Simulation summary

Ba<sub>3</sub>GeO<sub>5</sub> in P-43m, #215; DFT-HSE06; Poisson's ratio ν<sub>H</sub> in the Hill approximation: 0.351; polycrystalline longitudinal sound velocity: 4.506 km s⁻¹; shear sound speed (polycrystalline): 2.161 km s⁻¹; Θ<sub>D</sub> (elastic): 270.7 K
cubic perovskite BaZrO<sub>3</sub>; PBEsol+U; Poisson's ratio ν<sub>H</sub> in the Hill approximation: 0.250; polycrystalline longitudinal sound velocity: 6.837 km s⁻¹; shear sound speed (polycrystalline): 3.949 km s⁻¹; Θ<sub>D</sub> (elastic): 533.9 K; vs experiment: Poisson's ratio 0.237 (polycrystal, 96% dense, 298 K), Debye temperature 544 K (from elastic constants, ultrasonic pulse echo)
Cr<sub>6</sub>InP in Pm-3, #200, fixed Cr<sub>6</sub>AlP cell; DFT-HSE06; Poisson's ratio ν<sub>H</sub> in the Hill approximation: 0.309; polycrystalline longitudinal sound velocity: 7.631 km s⁻¹; shear sound speed (polycrystalline): 4.009 km s⁻¹; Θ<sub>D</sub> (elastic): 598.9 K
LaPd<sub>4</sub>Ag in F-43m, #216; DFT-PBEsol; Poisson's ratio ν<sub>H</sub> in the Hill approximation: 0.342; polycrystalline longitudinal sound velocity: 4.411 km s⁻¹; shear sound speed (polycrystalline): 2.160 km s⁻¹; Θ<sub>D</sub> (elastic): 276.5 K